Crystal, Symmetry, Method, Result, measured
trigonal KMnBiCl6, "P312, trigonal", r²SCAN0, largest atomic spin magnetic moment 4.595 Bohr magnetons, -
cubic PdTe, "F-43m, cubic", optB88-vdW, volume per atom 28.6 Å^3/atom, PdTe (P63/mmc): volume = 21.17 Å³/atom (diffraction)